wurtzite InSb (P63mc) / r²SCAN+D3(BJ) / average volume per atom 34.7 Å³/atom [experiment: InSb (F-43m): volume 33.98 Å³/atom (diffraction)]